| compound | space group | system | functional | remark | result | measured |
|---|---|---|---|---|---|---|
| Nb2B | R3m | with the lattice vectors of Zr2B | DFT-HSE06 | - | mean density of states in a window of roughly ±0.2 eV centred on EF 0.649 states/eV per atom | - |
| BaMgBiH | P3m1 | - | MACE-MPA-0 (machine-learned potential) | - | c44 23.71 GPa; ν (Hill average) 0.230; isotropic aggregate VP 3.098 km s⁻¹; speed of sound (shear waves, polycrystal) 1.834 km s⁻¹; elastic Debye temperature θD 200.6 K | - |
| Ga2O3 | Pbcn | +1% biaxial strain in the (010) plane, other dimensions held | DFT-r2SCAN | without LO-TO splitting | maximum zone-center phonon frequency (no LO-TO splitting) 714 cm⁻¹ | unstrained Ga2O3 (β, C2/m): highest zone-centre phonon = 766.7 cm⁻¹ (298 K, Ag(10), highest Raman-active mode) |
| Li4AgCl5 | R3m | with the lattice vectors of Li4AgBr5 | DFT-HSE06 | - | calculated min. direct gap 4.112 eV | - |
| ZrNb2 | Cmcm | - | DFT-PBEsol | - | lowest zone-center optical phonon frequency (negative if imaginary) 79.96 cm⁻¹ | - |
| Ge5SSeTe3 | Cm | - | DFT-HSE06 | - | cell volume per atom 25.5 Å^3/atom | - |
| HfSnSi2CGe3 | Cm | - | DFT-r2SCAN | - | mean density of states in a window of roughly ±0.2 eV centred on EF 0.096 states/eV per atom | - |
| SRO | Imma | - | r2SCAN+D3(BJ)-ATM | - | cell volume per atom 12.1 Å^3/atom | SrRuO3 (Pnma): volume = 12.08 Å³/atom (diffraction) |